Computed values

Formula  Symmetry  System  Method  Result  measured
Ir7Ga  Fm-3m  -  r²SCAN+SOC  electronic DOS in a window of about ±0.2 eV centered on the Fermi energy 0.787 states/eV per atom  -
ZrFeRhGa  F-43m  +0.75% biaxial strain in the (001) plane  BLYP  electronic DOS in a window of about ±0.2 eV centered on the Fermi energy 0.213 states/eV per atom; ⟨vF⟩ 2.539 10⁵ m/s; strain energy 1.277 meV per atom; mean biaxial stress (tension positive) 1.927 GPa  -
ScCo2Sn  Fm-3m  +1.5% biaxial strain in the (001) plane  DFT-LDA  electronic DOS in a window of about ±0.2 eV centered on the Fermi energy 0.490 states/eV per atom; ⟨vF⟩ 3.450 10⁵ m/s; spin polarization around the Fermi energy 55.99 %; largest single-site spin moment (m_max) 0.595 μ_B  unstrained ScCo2Sn (Fm-3m): ordered moment 0.55 μB (for Co, magnetization at 5 K)
LaAlSn2  P-3m1  -  HSE06 hybrid DFT  electronic DOS in a window of about ±0.2 eV centered on the Fermi energy 0.327 states/eV per atom  -
tetragonal GaZn2CaSi  I-4m2  -  DFT-LDA  electronic DOS in a window of about ±0.2 eV centered on the Fermi energy 0.215 states/eV per atom  -
monoclinic GaIn3NSb3  Pm  -  DFT-LDA  electronic DOS in a window of about ±0.2 eV centered on the Fermi energy 0.303 states/eV per atom  -
rhombohedral Sc3S2  R-3m  [11-20]–[0001] shear strain: +2.25%  DFT-LDA  electronic DOS in a window of about ±0.2 eV centered on the Fermi energy 0.939 states/eV per atom; strain energy 1.501 meV per atom; shear stress component 1.172 GPa  -
tetragonal Pd2SrAs2  I4/mmm  -  SCAN  electronic DOS in a window of about ±0.2 eV centered on the Fermi energy 0.374 states/eV per atom  -
B19 MoIr  Pmma  -  SOGGA11  electronic DOS in a window of about ±0.2 eV centered on the Fermi energy 0.692 states/eV per atom; ⟨vF⟩ 5.685 10⁵ m/s  -
tetragonal In2ZnZr  P4/mmm  -  optB88-vdW  electronic DOS in a window of about ±0.2 eV centered on the Fermi energy 0.302 states/eV per atom; ⟨vF⟩ 7.660 10⁵ m/s  -
orthorhombic Cu5Nb  Cmmm  -  DFT (PBEsol)  electronic DOS in a window of about ±0.2 eV centered on the Fermi energy 0.400 states/eV per atom  -
trigonal InCu2Sb2  P-3m1  -  r²SCAN+SOC  electronic DOS in a window of about ±0.2 eV centered on the Fermi energy 0.367 states/eV per atom  -